orthorhombic AlB3N2As2 (space group Cmm2, No. 35) was studied in LDA, where its volume equals 10 Å³ per atom. Mg2ZnCu2O5 (space group Imm2) was studied in PBEsol, where its volume equals 12 Å³ per atom. monoclinic AlFe2La2SiC (space group Cm, No. 8) was studied in r²SCAN+rVV10, where its volume equals 18 Å³ per atom. rhombohedral AlB4N5 (space group R3m, No. 160) (pressurized to 10 GPa) was studied in r²SCAN-L, where its volume equals 7 Å³ per atom. Within SG4, monoclinic HgSn2Pb3Te6 (space group C2/m, No. 12) is found to have a volume of 31 Å³ per atom. tetragonal CdCu2SiS4 (space group I-42m, No. 121) was studied in PET-OMAD-S (machine-learned potential), where its volume equals 19 Å³ per atom. Experimentally, CdCu2SiS4 (Pmn21) has a volume of 19.24 Å³/atom (diffraction). monoclinic GaNb2B (space group Cm, No. 8) was studied in PET-OMat-S (machine-learned potential), where its volume equals 15 Å³ per atom. Within vdW-DF3-opt2, rhombohedral HfLi2I6 (space group R-3, No. 148) is found to have a volume of 34 Å³ per atom. In5N4Sb (space group I-4) was studied in PBEsol+D3(BJ), where its volume equals 18 Å³ per atom. Within HSE06, orthorhombic Bi2NbTa (space group Pmm2, No. 25) (+1% biaxial strain parallel to (010)) is found to have a volume of 23 Å³ per atom. Within LDA, triclinic GaAgCl3Br (space group P1, No. 1) is found to have a volume of 26 Å³ per atom. Within SevenNet-0 (machine-learned potential), Al4NAs2Sb (space group I-42m) (at 0.5 GPa) is found to have a volume of 20 Å³ per atom. Cs2ZrBr6 (space group P-3m1) was studied in PET-OMAD-S (machine-learned potential), where its volume equals 35 Å³ per atom. AlSBr (space group Pmn21) was studied in r²SCAN+D4, where its volume equals 26 Å³ per atom. trigonal Zn3HgCd2S6 (space group P3m1, No. 156) was studied in HSE06, where its volume equals 23 Å³ per atom. Within r2SCAN, rhombohedral CuSiAsSe (space group R3m, No. 160) is found to have a volume of 21 Å³ per atom.